Pd3AgSe (space group Pa-3, no. 205); PBEsol+DMFT at 600 K with a fixed double counting, paramagnetic; paramagnet's gap by DMFT: 0.0 eV; mass enhancement by DMFT: 1.06; electronic heat capacity coefficient γ by DMFT, per formula unit: 3.0 mJ/(mol K²); largest instantaneous local moment along one axis by DMFT: 0.68 μB; paramagnet's largest lasting local moment along one axis by DMFT: 0.02 μB
NaGaH4 (space group P21/c); DFT-r2SCAN (remark: the crystal is unstable); mean energy to give off all its H2: -0.14 eV per molecule
Mn3In2Al4Te7Se5 (space group Pmm2, no. 25); r2SCAN+rVV10; volume: 29.7 Å³/atom
MnAs2O6 (space group P-31m, no. 162), (10-12) face; DFT-r2SCAN; ionization energy: 5.71 eV
Sc3N (space group P63/mmc); DFT-r2SCAN; formation energy: -1.04 eV/atom
Ba3WInP4 (space group P2_1/c, no. 14); DFT-r2SCAN; density: 5.02 g/cm³; energy above competing phases: 66 meV/atom; cohesive energy: 4.26 eV/atom
Ca5Fe6O14 (space group R-3, no. 148); DFT-HSE06; calculated band gap: 3.44 eV
ScNi2Pd4 (space group Cmmm); DFT-PBEsol (remark: the magnetic order is undecided); largest atomic moment: 0.73 μB; magnetisation: 0.19 T; size of the spin polarisation at Fermi level: 59 %; lead of parallel spins over the best other order: 0.0 meV per magnetic atom
Ag2WO4 (silver tungstate) (space group P1, no. 1); DFT-HSE06; calculated least direct gap: 3.13 eV; density: 6.79 g/cm³; vs measured: Ag2WO4 (Fd-3m): band gap = 3.21 eV (powder, diffuse reflectance); Ag2WO4 (high-temperature, Pnn2): density = 7.88 g/cm³
YMn2Co (space group Cmcm, no. 63); DFT-r2SCAN; volume: 18.8 Å³/atom
SrCa4Si2 (space group C2/c, no. 15); DFT-r2SCAN; density: 2.23 g/cm³; energy above competing phases: 84 meV/atom; cohesive energy: 3.16 eV/atom; states at Fermi level: 0.30 per eV per atom
BiRu2O5 (space group P2_1/m, no. 11); r2SCAN+rVV10; largest atomic moment: 0.40 μB; magnetisation: 0.00 T; lead of parallel spins over the best other order: -8 meV per magnetic atom
CaAg4MgO4 (space group P-3m1, no. 164); DFT-r2SCAN; volume: 13.2 Å³/atom
GeW2O6 (space group C2/c, no. 15); DFT-r2SCAN; formation energy: -1.95 eV/atom
Cr2ZrGeTe6 (space group Fdd2, no. 43); DFT-HSE06; calculated least direct gap: 0.70 eV
MgVCrCuZnSn (space group Cm, no. 8); DFT-r2SCAN (remark: the magnetic order is undecided); net magnetic moment: 0.11 μB/atom
Na15BaIn4O9F11 (space group Cm, no. 8); DFT-r2SCAN; formation energy: -2.49 eV/atom
Y3MoN5 (space group Pnma, no. 62); DFT-r2SCAN; volume: 15.6 Å³/atom
Sr6CoRuSi (space group P-1); DFT-r2SCAN; net magnetic moment: 0.00 μB/atom
LiScMg2Cr4Si4 (space group P4mm, no. 99), double counting: fixed, bands: r2scan, kelvin: 600; r2SCAN+DMFT at 600 K with a fixed double counting, paramagnetic; paramagnet's gap by DMFT: 0.0 eV
Zr5NbC5 (space group C2/m, no. 12); isotropic Eliashberg theory in PBEsol; superconducting temperature by isotropic Eliashberg theory: 0.2 K
Co6BeSi12 (space group C2/m, no. 12), element: Be; r2SCAN, harmonic; lowest optical phonon at Γ (negative if imaginary) by r2SCAN: 81 cm⁻¹; highest phonon at Γ without the LO shift by r2SCAN: 467 cm⁻¹; lowest phonon among the waves that double the cell (negative if imaginary) by r2SCAN: 48 cm⁻¹; most imaginary phonon (negative, or 0 if there is none) by r2SCAN: 0 cm⁻¹; top of the phonon spectrum by r2SCAN: 472 cm⁻¹; mean phonon frequency by r2SCAN: 300 cm⁻¹
In2TaO5 (space group P-1, no. 2); DFT-r2SCAN; volume: 13.8 Å³/atom
ReMnGe2 (space group P2_1, no. 4); DFT-r2SCAN; volume: 14.6 Å³/atom